K₂In₂S₃Te (C2), +2% (010) biaxial strain, out-of-plane dimension fixed; DFT-HSE06; calculated bandgap energy 2.70 eV
La8P4Se2S (C2/m), -2.4% uniaxial strain along [010]; HSE12+SOC; calculated bandgap energy 0.00 eV
V3NiN (Pm-3m); MACE-MPA-0 (machine-learned potential); Voigt–Reuss–Hill shear modulus 92.38 GPa; E_Hill 244.6 GPa; C11 408.3 GPa; C12 142.9 GPa; C44 72.25 GPa; Poisson's ratio (Voigt–Reuss–Hill average) 0.324
KGaGeO₄ (C2); DFT (LDA) (remark: doubtful: it includes the strain energy of another functional's geometry); enthalpy of formation -2.02 eV atom⁻¹
SnTaVS₆ (P3̄1c); rev-vdW-DF2; calculated density 4.901 g/cm3; average distance from each atom to its closest neighbor 2.439 Å; lattice parameter a 6.149 Å; c lattice constant 11.24 Å
C₅H₅NO₃ (Pnma), pressure: 4 GPa; r²SCAN+D3(BJ); atomic volume 8.1 Å³ per atom [measured: C5H5NO3 (Pnma) at ambient pressure: volume 10.29 Å³/atom (293 K, diffraction)]
CoCuO₃ (C2/m); DFT-r2SCAN; lattice parameter a 4.901 Å; cell parameter along the b axis 8.298 Å; c lattice constant 5.274 Å; calculated density 5.919 g/cm3; average distance from each atom to its closest neighbor 1.846 Å; β (conventional cell) 116.9 deg
SnPb₂TeO₄Br₂ (Amm2), +1.2% (100) biaxial strain; PET-OMat-S (machine-learned potential); energy difference ΔE with respect to the unstrained lattice 1.500 meV atom⁻¹; average in-plane stress (tensile positive) 0.919 GPa
ZnInGaSnN₄ (Amm2), ordered, space group Cm, 50% unlike pairs; PET-OMat-S (machine-learned potential); transverse elastic wave velocity in the polycrystal 3.271 km/s; Debye temperature from elastic constants 450.8 K
Pd4Co4Si3Ge (I4mm); DFT-PBEsol; calculated bandgap energy 0.00 eV
Fe₃Ge (Pm3̄m), +3% (001) biaxial strain; MACE-MPA-0 (machine-learned potential); energy difference ΔE with respect to the unstrained lattice 6.051 meV atom⁻¹; average in-plane stress (tensile positive) 1.888 GPa
Fr₂NiF₆ (Fm3̄m), +1.5% (001) biaxial strain, out-of-plane dimension fixed; DFT-PBEsol; hole conductivity effective mass (directional harmonic mean) 3.370 m₀; energy difference ΔE with respect to the unstrained lattice 0.201 meV atom⁻¹; average in-plane stress (tensile positive) 0.605 GPa
magnesium orthogermanate (Mg₂GeO₄) (C2/m); DFT-HSE06; calculated lowest direct bandgap 5.043 eV; median photon energy hν for optical transitions 12.62 eV [measured: Mg2GeO4 (spinel, Fd-3m): optical gap 5.1 eV (film, spectroscopic ellipsometry)]
Co2MnGa (P4/mmm), P4/mmm order with 67% unlike pairs; PET-OMat-S (machine-learned potential); transverse elastic wave velocity in the polycrystal 3.181 km/s; Debye temperature from elastic constants 465.6 K [measured: Co2MnGa (L21 full Heusler, Fm-3m): Debye temperature 360 K (single crystal, calorimetric, specific heat)]
AgSb₂Br₁₂ (P1̄); r²SCAN+D3(BJ); calculated bandgap energy 0.00 eV
Nb₃Ga₂ (P4/mbm), lattice parameters set to Nb₃Sn₂ values; DFT-PBEsol; calculated bandgap energy 0.00 eV
InGa₃PSb₃ (Amm2), -3% (100) biaxial strain; DFT-r2SCAN; atomic volume 26.9 Å³ per atom
M'-type yttrium tantalate, strained +3.6% in shear between [100] and [010]; DFT-HSE06; calculated bandgap energy 5.77 eV [measured: YTaO4 (P2/c): optical gap 5.1 eV (at an unstated temperature, from absorption and luminescence, on a powder)]
CaPbP₂O₈ (C2/c); MACE-MPA-0+D3(BJ) (machine-learned potential); enthalpy of formation -2.35 eV atom⁻¹
CoAuInSb (P2/m), ordered, space group Pm, 67% unlike pairs; DFT-r2SCAN; calculated bandgap energy 0.00 eV
Hf₃SSeTe₄ (P3m1); r²SCAN+D3(BJ); density of states within about 0.2 eV of the Fermi energy 0.143 states/eV per atom
LiNbRuSi (F4̄3m); DFT (LDA); calculated lowest direct bandgap 1.250 eV
HfMnRhFe (P4222); mBEEF (remark: doubtful: it includes the strain energy of another functional's geometry); ΔE vs. F4̄3m order 27.48 meV atom⁻¹
PtNiGe₂ (Pm), -2.4% (100) biaxial strain; PET-OMat-S (machine-learned potential); atomic volume 15.1 Å³ per atom